Simulation summary

* tetragonal Ti₄TaC₅ (I4/mmm): MACE-MPA-0 (machine-learned potential) shear modulus (Hill average) 214.2 GPa, Young's modulus (Hill average) 516.1 GPa, elastic constant C11 565.8 GPa, elastic constant C12 189.3 GPa, elastic constant C13 119.1 GPa, elastic constant C33 634.7 GPa
* orthorhombic scandium niobate (Cmmm): GGA-PBE lattice constant a 6.693 Å, lattice constant b 6.906 Å, lattice constant c 3.129 Å, density 4.635 g/cm³, mean distance to the nearest neighbour 2.004 Å, shortest distance from Nb to its first shell of neighbours 1.962 Å
* trigonal MgZn₅O₆ (P3m1): GGA-PBEsol calculated smallest direct gap 0.932 eV
* ReWS3Se (P3m1): PBE+D3(BJ) (remark: doubtful) spin polarisation near the Fermi level -13.86 %
* Pb4GeSn3 (P2): WC (remark: doubtful: it includes the strain energy of another functional's geometry) energy of formation 0.2 eV per atom
* monoclinic ordered Ga₀.₇₅Al₀.₂₅P (Cm), -1% equibiaxial strain in (010): GGA-PBEsol volume 20 Å³ per atom
* Zr3SiO8 (P4/mmm), at 4.5 GPa: LDA mean electron mass 0.33 electron masses
* monoclinic cuprous chromite (C2/m), uniaxial strain ε = +1.6% along [001]: LDA+U net moment 0.0 μB per atom
* tetragonal ordered AlP₀.₅As₀.₂₅Sb₀.₂₅ (P4̄2m): GGA-PBE lowest optical phonon at the zone centre (negative if imaginary) 86.98 cm⁻¹
* Co3Cu2 (Immm), -1.6% uniaxial strain along [100]: LDA density of states within about 0.2 eV of the Fermi level 1.085 states/eV per atom, spin polarisation near the Fermi level -64.54 %, largest spin moment on one atom 1.449 μB, energy relative to the unstrained cell 2.352 meV/atom, uniaxial stress, positive in tension -4.318 GPa
* trigonal ordered Sn₀.₂₅Si₁.₂₅Ge₀.₅C (P3m1): r²SCAN energy of formation 0.3 eV per atom
* monoclinic Ta₂W₂Mo₃ (C2/m), -2.4% equibiaxial strain in (001): r²SCAN density of states within about 0.2 eV of the Fermi level 0.427 states/eV per atom, energy relative to the unstrained cell 21.46 meV/atom, mean in-plane stress, positive in tension -8.681 GPa
* La2AlInGeSi (Imm2), +0.75% uniaxial strain along [100]: GGA-PBEsol volume 24 Å³ per atom
* CdMgSSe (P3m1), +0.5% biaxial strain in the (11-20) plane: LDA mean electron mass 0.14 electron masses
* ordered MnPS₁.₅Te₁.₅, 2D slab, in-plane ε_xx = ε_yy = +2%: GGA-PBEsol density of states within about 0.2 eV of the Fermi level 0.394 states/eV per atom, spin polarisation near the Fermi level 55.30 %, largest spin moment on one atom 3.816 μB, energy relative to the unstrained cell 5.674 meV/atom, mean in-plane stress, positive in tension 1.412 N/m
* monoclinic copper(I) tetrabromoaluminate (C2/m): PBE+D3(BJ) mean electron mass 0.36 electron masses
* hexagonal close-packed tantalum: LDA volume 18 Å³ per atom [observed: Ta (P-421m): volume 18.41 Å³/atom (diffraction)]
* α-zirconium monosilicide (Pnma), -1.5% equibiaxial strain in (010): GGA-PBE lattice constant a 6.912 Å, lattice constant b 3.848 Å, lattice constant c 5.242 Å, density 5.683 g/cm³, mean distance to the nearest neighbour 2.602 Å, shortest distance from Si to its first shell of neighbours 2.478 Å [observed: ZrSi (Pnma): a = 6.993, b = 3.784, c = 5.3 Å (powder, Debye-Scherrer XRD, on the paper's own axes); unstrained ZrSi (B27 orthorhombic, Pnma): density 5.56 g/cm³]
* copper indium telluride, 2D slab: GGA-PBE electron affinity 4.0 eV
* orthorhombic BaPbHf₂O₆ (Amm2): LDA (remark: doubtful) hole mass (harmonic mean over directions) 1.571 m_e
* rhombohedral CdBe₄Au₃ (R3): GGA-PBEsol density of states within about 0.2 eV of the Fermi level 0.181 states/eV per atom
* cubic MnZn₄ (Im3̄m), uniaxial strain ε = +2% along [001]: GGA-PBEsol (remark: not the ground state; doubtful) density of states within about 0.4 eV of the Fermi level 0.755 states/eV per atom, spin polarisation near the Fermi level -14.60 %
* rhombohedral ordered SnS₀.₅Se₀.₅ (R3̄m), in the Ge₂SSe lattice: GGA-PBE shear modulus (Hill average) 31.79 GPa, Young's modulus (Hill average) 87.07 GPa, elastic constant C11 156.4 GPa, elastic constant C12 71.72 GPa, elastic constant C13 106.7 GPa, elastic constant C33 116.4 GPa
* chalcopyrite CuInSe2 (I-42d), -1% uniaxial strain along [001]: PBE+D3(BJ) energy relative to the unstrained cell 0.137 meV/atom, uniaxial stress, positive in tension -0.323 GPa